Calculated properties

Formula  Symmetry  System  Method  Remark  Result  lab value
La2O3 (lanthanum oxide)  P42/nmc, no. 137  (102) surface  r²SCAN  -  surface energy 0.9 J/m2  -
PdSe (palladium(II) selenide)  P42/mmc, no. 131  (103) surface  r²SCAN  -  work function 5.0 eV  -
Na3SrTa4O12  Im-3, no. 204  -  r²SCAN  -  volume 12 Å³/atom  -
Ti9N10  P-4  -  r²SCAN  -  bulk modulus 259 GPa  -
Rh2ZnIn  Fm-3m, no. 225  -  r2SCAN+rVV10  -  energy of formation -0.5 eV/atom  -
(010) RbGa2Al5O2N6 surface  Cmc21, no. 36  -  band alignment in G0W0 (on r2SCAN's bands)  -  ionisation energy by G0W0 at the most stable face 2.02 eV; electron affinity by G0W0 -2.74 eV  -
TlInS2-II  R-3m  -  r2SCAN+rVV10  -  volume 24 Å³/atom  volume = 23.39 Å³/atom (diffraction)
SnI2  P-3m1  (0001) surface  r2SCAN+rVV10  -  semilocal ionisation energy 5.53 eV; semilocal electron affinity 3.69 eV  SnI2 (C2/m): ionisation energy = 5.64 eV (film, UPS)
Y2GaRhW2O12  P21, no. 4  -  r²SCAN  -  density 7.26 g/cm³; energy above competing phases 6 meV/atom; cohesive energy 6.29 eV/atom  -
Ba3GaN3  P63/m, no. 176  -  r²SCAN  -  density 5.42 g/cm³; energy above competing phases -11 meV/atom; cohesive energy 4.02 eV/atom  -
(20-21) Li24NiZn7P4 surface  P3m1, no. 156  spin-restricted  PBEsol  -  surface energy 0.8 J/m2  -
Ta4Nb3Te14  P3, no. 143  -  r2SCAN+rVV10  -  net moment 0.0 μB/atom  -
HgZn15Ga2Al2S16Cl12  P-4  -  r2SCAN+rVV10  -  net moment 0.0 μB/atom  -
(103) Ni3Al2Ge surface  P4/mmm, no. 123  spin-restricted  r²SCAN  -  surface energy 1.3 J/m2  -
Ti3NbB4  Amm2, no. 38  -  r²SCAN  -  volume 11 Å³/atom  -
BaTi15C12O6  C2/m, no. 12  -  r²SCAN  -  surface energy of the lowest termination of the easiest face 0.24 J/m²  -
Zr4C2ON  R-3m, no. 166  -  r²SCAN  -  bulk modulus 227 GPa  -
MgGaAlON2  Cmc21, no. 36  -  r²SCAN  -  shear modulus 86 GPa; Young's modulus 218 GPa  -
LiPtTe  P-3m1, no. 164  -  r2SCAN+D4  -  volume 21 Å³/atom  -
CsBe2Al2SbTe4  P-421m, no. 113  -  r2SCAN with spin-orbit coupling  -  share of Rashba's pattern in the conduction edge's spins in r2SCAN 0.00 %; share of the conduction edge's spins on one axis in r2SCAN 50 %; overall share of the conduction edge's spins on one axis in r2SCAN 50 %; valley splitting of the valence edge in r2SCAN 0.000 meV  -
Mg2HfV2O6  Pnma  -  r2SCAN+U  -  largest atomic moment 2.12 μB; magnetisation 0.00 T; lead of parallel spins over the best other order -177 meV per magnetic atom  -
(112) CuAg5In2 surface  P4/mmm, no. 123  -  r²SCAN  -  work function 4.5 eV  -
Sc2Os3Ga  P63/mmc, no. 194  -  r²SCAN  the magnetic order is undecided  largest atomic moment 0.27 μB; magnetisation 0.09 T; size of the spin polarisation at Fermi level 40 %; lead of parallel spins over the best other order 0.0 meV per magnetic atom  -
(10-13) TbY3Au2As4 surface  P63/mmc, no. 194  -  r²SCAN  -  surface energy 1.1 J/m2  -